With DFT-PBE, we obtain for a freestanding sheet of PbSnO2 a calculated band gap of 2.4 eV.

Calculations on In2GeSiO7 (Cm) (+3.6% biaxial strain parallel to (001)) with HSE06@PBE yield a calculated band gap of 3.6 eV.

Calculations on Hf3NbO8 (P-4m2) (P = 6 GPa) with PW91 yield a calculated band gap of 0.0 eV.

Calculations on VTaC2 (P-6) (+2.4% biaxial strain parallel to (11-20)) with DFT-PBEsol yield a calculated band gap of 0.0 eV.

With rSCAN, we obtain for Cd2SSe (P3m1) (+0.5% biaxial strain in the (0001) plane) a calculated band gap of 1.1 eV.

With DFT-HSE06, we obtain for a freestanding sheet of WSeTe a calculated band gap of 2.0 eV.

Calculations on W4S3Se5 (P3m1) (+2% biaxial strain in the (0001) plane) with HSE06@PBE yield a calculated band gap of 0.8 eV.

Calculations on B3 beryllium monosulfide with PBE0@PBE yield a calculated band gap of 4.7 eV. In the lab, BeS (F-43m) shows a band gap of 5.5 eV.

With HSE06@PBE, we obtain for cubic BAs (F-43m) (-2.4% biaxial strain in the (001) plane, other dimensions held) a calculated band gap of 1.6 eV. In the lab, unstrained BAs (cubic (zinc blende), F-43m) shows a band gap of 1.82 eV (single crystal, 300 K, UV-visible absorption).

With DFT-PBE, we obtain for Ga4P2AsSb (Cm) (sheared by +1.5% between the [100] and [010] axes) a calculated band gap of 0.0 eV.

Calculations on MgVO3 (Cmcm) with PBE0 yield a calculated band gap of 4.8 eV.

Calculations on Y2Ge2O7 (yttrium digermanate) (C2/m) (lattice parameters set to Y2Si2O7 values) with HSE06@PBE yield a calculated band gap of 6.2 eV.